{"formula": "GeSn2C2", "sg": "R3m", "xc": "SevenNet-0 (machine-learned potential)", "remark": "doubtful: it includes the strain energy of another functional's geometry", "formation energy [eV/atom]": 1.01}
{"formula": "TiW3", "sg": "P2/m", "xc": "SevenNet-0 (machine-learned potential)", "formation energy [eV/atom]": -0.21}
{"formula": "Ag2HOI", "sg": "Pnma", "xc": "SevenNet-l3i5 (machine-learned potential)", "formation energy [eV/atom]": -0.41}
{"formula": "zirconium(IV) telluride", "sg": "P-3m1", "xc": "r²SCAN+rVV10", "remark": "doubtful: it includes the strain energy of another functional's geometry", "formation energy [eV/atom]": -1.03, "lab value": "formation enthalpy = -294.1 kJ/mol (powder, 298.15 K, fluorine combustion calorimetry)"}